DFT results

Within ωB97M-V//ωB97X-D3(BJ), the gas-phase dissociative electron attachment e⁻ + Ir(EtCp)(cod) → Ir(EtCp)⁻ + cod (cod: 1,5-cyclooctadiene) (remark: not checked against measurements) is found to have a thermochemical reaction threshold ΔE(0 K) of 4.13 eV. Within HSE06 ΔSCF on r2SCAN geometries, an In atom (neighbours O at 2.09, 2.12, 2.15, 2.23 and 2.34 Å; H at 1.86 Å; nearest metal In at 3.19 Å; 1.86 Å from the defect) at interstitial H (charge -1; as H on metal; nearest metals In at 1.9 Å, In at 2.2 Å, In at 2.5 Å, In at 3.4 Å and In at 3.6 Å) in a-In–Ga–Zn–O with cation ratio In:Ga:Zn = 10:1:1 (remark: not checked against measurements; a learned potential made the glass; usually not the lowest form at this charge; includes a lasting rearrangement of the glass; without the cell's charged background, about 0.2 eV higher per unit of positive charge) is found to have a core-electron binding energy shift ΔCEBE of In 3d from the In mean in the defect-free film of -0.61 eV. a pair of neutral He and I atoms in vacuum (lowest state identified, atoms colliding head-on, vs. initial relative kinetic energy) was studied in scalar-relativistic r2SCAN (remark: not checked against measurements), where its r_min(E = 1 eV) equals 1.978 Å, its r_min(E = 3 eV) equals 1.636 Å, its r_min(E = 10 eV) equals 1.267 Å, its r_min(E = 30 eV) equals 0.970 Å, its r_min(E = 100 eV) equals 0.699 Å and its r_min(E = 300 eV) equals 0.475 Å. the gas-phase dissociation MoCp2(NH2)⁺ → MoCp2⁺ + NH2 was studied in ωB97M-V//ωB97X-D3(BJ) (remark: not checked against measurements), where its ΔE_diss(0 K) equals 3.01 eV. Within HSE06 ΔSCF on r2SCAN geometries, H in an interstitial position next to H in an interstitial position in hafnon (hafnium silicate) (charge 0, atom: Hf with 8 O at 2.12 to 2.26 Å and 2 H at 2.22 Å, 2.2 Å from the defect) (remark: such values missed their lab check, which had only other elements; the frozen core may make Hf's shifts 10 to 20% too large) is found to have a change in hafnium 4f binding energy from its perfect-crystal value of 0.16 eV. the aqueous oxidation of the Si-H bond of Si(SiH3)3-H (a cluster model of silicon) by H2O2 with HF (3 further explicit waters, etchant at 1 mol/L, its parts already together, one-step oxidation) was studied in r2SCAN-D4/SMD//B3LYP-D4 (remark: this method missed its lab check), where its free energy of the pre-reaction complex with respect to the isolated reactants at 25 °C equals 25.2 kJ mol⁻¹, its ΔG(separated reactants → TS) at 25 °C with Si–O/H–O forming, Si–H/O–O breaking and 4 H transferring equals 91.9 kJ mol⁻¹ and its Gibbs free energy of the product complex relative to the separated reactants at 25 °C equals -381.9 kJ mol⁻¹. a 180° domain wall on the (010) plane of Pca2_1 Hf0.929Y0.036Nb0.036O2 (tetragonal mode changing sign across the wall, no offset between polar layers, locally Pbca, one random occupation of a 168-site cell) was studied in LDA on r2SCAN+rVV10 geometries (remark: not checked against measurements; its three steps pass no Nb), where its mean barrier for the wall to move one step, held flat (with oxygen crossing the cation plane) equals 296 mJ/m². In the lab, PdSrAs (P63/mmc) shows a = 4.242, c = 9.01 Å (295 K, powder XRD). Within DFT-r2SCAN, PdSrAs (No. 194) is found to have an a-axis length of 4.285 Å and a cell length c of 8.946 Å. Within r2SCAN+rVV10//rev-vdW-DF2, Co(acac)3 adsorbed on Si-terminated CoSi2(111) (acac: acetylacetonate) (remark: the same calculation in rev-vdW-DF2 missed its lab check on binding energies) is found to have an adsorption Gibbs free energy ΔG_ads(T, p) at T = 200 °C and p = 10 Pa, harmonic approximation of 0.38 eV, an adsorption Gibbs free energy ΔG_ads(T, p) at T = 300 °C and p = 10 Pa, harmonic approximation of 0.73 eV and an adsorption Gibbs free energy ΔG_ads(T, p) at T = 400 °C and p = 10 Pa, harmonic approximation of 1.08 eV. Within ωB97M-V//ωB97X-D3(BJ), gaseous COCl2 (name: carbonyl chloride) (remark: not checked against measurements) is found to have an electron affinity (adiabatic) of 1.20 eV and a negative-ion vertical detachment energy of 3.57 eV. The reaction iPrOH → OiPr* + H* (by O-H scission, opening one of the surface's Si-O bonds; iPrOH = isopropanol) on methylated a-SiO2 representing SiOCH, with surface densities of 2.8 nm⁻² for Si-CH3 and 1.4 nm⁻² for OH (1.45 nm² slab cell, gas phase at 10 Pa) was studied in transition-state theory on rev-vdW-DF2//r2SCAN+rVV10 (remark: this method missed its lab check on sticking probabilities; one patch of a glass that a learned potential made; the slab may have a lower form; with estimated vibrations), where its log10[k(250 °C)/s⁻¹] for the adsorbed precursor state reacting equals -1.5. Within DFT-r2SCAN, CaCu5-type LaCu5 (P6/mmm) (remark: not checked against measurements) is found to have a specific Sharvin conductance, (0001) plane of 0.914 ×10¹⁵ S/m², a specific Sharvin conductance, (10-10) plane of 0.587 ×10¹⁵ S/m², a specific Sharvin conductance, (11-20) plane of 0.600 ×10¹⁵ S/m², a specific Sharvin conductance, (10-11) plane of 0.842 ×10¹⁵ S/m² and a ⟨G/A⟩ in the ballistic limit, averaged over all plane normals of 0.744 ×10¹⁵ S/m².